{"formula": "Hf2ZrSnS8", "sg": "P-42m", "case": "at 5 GPa", "xc": "DFT-LDA", "remark": "doubtful", "m_h* (harmonic average over directions) [m0]": 0.699}
{"formula": "CuNiSe2", "sg": "P3m1", "xc": "GGA-PBE", "volume [Å³/atom]": 19.9}
{"formula": "trigonal Al5GaN6", "sg": "P31m", "xc": "PET-OMat-S (machine-learned potential)", "volume [Å³/atom]": 10.8}
{"formula": "KLuS2", "sg": "R-3m", "experiment": "optical gap = 4.03 eV (at room temperature, by photoluminescence excitation, on Eu-doped single-crystalline platelets)", "xc": "PBE0@PBE", "theoretical bandgap energy [eV]": 4.01}
{"formula": "YAlPAs", "sg": "R3m", "xc": "HSE06@PBE", "theoretical bandgap energy [eV]": 2.11}
{"formula": "InS", "case": "two-dimensional structure, +1.5% in-plane biaxial strain", "xc": "PET-OMat-S (machine-learned potential)", "E_strained − E_unstrained [meV per atom]": 3.405, "average in-plane stress (tensile positive) [N/m]": 1.058}
{"formula": "4H-ZnS", "sg": "P63mc", "case": "-0.8% biaxial strain in the (0001) plane", "xc": "MACE-MPA-0+D3(BJ) (machine-learned potential)", "E_strained − E_unstrained [meV per atom]": 1.266, "average of the two in-plane principal stresses (tension taken as positive) [GPa]": -1.323}
{"formula": "YScInN3", "sg": "Imm2", "xc": "GGA-PBEsol", "m_e* [m0]": 0.38}
{"formula": "orthorhombic VSiCSn", "sg": "Pmm2", "xc": "GGA-PBE", "remark": "not the ground state", "volume [Å³/atom]": 16.9}
{"formula": "BP", "sg": "R-3m", "experiment": "BP (F-43m): Poisson's ratio = 0.19; BP (sphalerite (L.T.), F-43m): microindentation hardness = 37 GPa; BP (sphalerite, F-43m): Debye temperature = 980 K (approximate)", "xc": "PET-OMat-S+D3(BJ) (machine-learned potential)", "elastic constant C44 [GPa]": 139.6, "isotropic Poisson ratio (VRH)": 0.137, "empirically estimated Vickers hardness [GPa]": 23.49, "aggregate compressional wave velocity V_P [km/s]": 11.05, "transverse sound velocity v_t of the polycrystalline aggregate [km/s]": 7.168, "θ_D from elastic constants [K]": 1038}
{"formula": "LaBiFe2O6", "sg": "P4/mmm", "xc": "r²SCAN", "N(E) within ~0.2 eV of E_F [states/eV per atom]": 0.354, "spin polarization near the Fermi level [%]": -48.21, "largest local spin magnetic moment μ_spin [μ_B]": 3.374}
{"formula": "hexagonal GaTaC2", "sg": "P6_3mc", "xc": "r²SCAN", "ΔH_f [eV per atom]": 0.14}